trigonal LaRhBiO6 in P312 was studied in HSE, where its volume equals 14.3 Å³ per atom. ferroelectric LiNbO3 in R3c (+0.5% biaxial strain in the (11-20) plane) was studied in HSE, where its lattice constant c equals 13.91 Å, its density equals 4.632 g/cm³, its mean distance to the nearest neighbour equals 1.905 Å, its shortest distance from Li to its first shell of neighbours equals 2.062 Å, its longest distance from Li to its first shell of neighbours equals 2.249 Å and its strain normal to the (11-20) plane equals -0.301 %. In experiments on unstrained LiNbO3 (R3c), a = 5.151, c = 13.865 Å (300 K, diffraction) and the density is 4.7 g/cm³ (single crystal, Li-deficient). rhombohedral Pd2NiSn4 in R-3m was studied in HSE, where its density of states within about 0.2 eV of the Fermi level equals 0.295 states/eV per atom. orthorhombic BeZn4Se3Te2 in Imm2 (-0.5% uniaxial strain along [010]) was studied in GGA-PBEsol, where its lowest optical phonon at the zone centre (negative if imaginary) equals 44.64 cm⁻¹. Within BEEF-vdW, hexagonal ZrSeTe in P6_3mc is found to have a volume of 31.2 Å³ per atom. Within GFN1-xTB (tight binding), tetragonal PtS in P4_2/m (-0.75% biaxial strain in the (001) plane) is found to have a lowest optical phonon at the zone centre (negative if imaginary) of 57.46 cm⁻¹. Within HSE, Pb4SSe2Te in P4/mmm is found to have a theoretical smallest direct gap of 0.565 eV. Mn2FeGa in F-43m (-1% biaxial strain in the (001) plane) was studied in PET-OMat-S (machine-learned potential), where its volume equals 11.8 Å³ per atom. RbLiO in P4/nmm was studied in PET-OMat-S (machine-learned potential) (remark: without LO-TO splitting), where its highest zone-center phonon equals 513 cm⁻¹. Within r²SCAN, orthorhombic ordered Mg0.75Zn0.25O in Pmm2 (+1.5% biaxial strain in the (001) plane) is found to have an energy relative to the unstrained cell of 2.587 meV/atom and a mean in-plane stress, positive in tension of 2.576 GPa. Within HSE06+BSE, 3C-SiC in F-43m (+1% biaxial strain in the (111) plane) is found to have a refractive index at 589 nm with excitons of 2.768. Experimentally, unstrained SiC (3C, F-43m) has a refractive index of 2.639 (at 633 nm, 300 K, electro-optic coefficient measurement). orthorhombic ZrWN in Imma was studied in HSE, where its volume equals 13.4 Å³ per atom. monoclinic ScGa5N6 in Cm was studied in r²SCAN, where its electron effective mass equals 0.22 electron masses. Within GAM, tetragonal Ba4BiTe2Br in I4/mmm (on the lattice of Sr4BiTe2Br) (remark: without LO-TO splitting) is found to have a highest zone-center phonon of 125 cm⁻¹. orthorhombic Ru2PtAl3 in Cmmm (at 3 GPa) was studied in GGA-PBEsol, where its volume equals 13.2 Å³ per atom. trigonal TaMoSSe3 in P3m1 was studied in rVV10, where its lowest optical phonon at the zone centre (negative if imaginary) equals 19.75 cm⁻¹.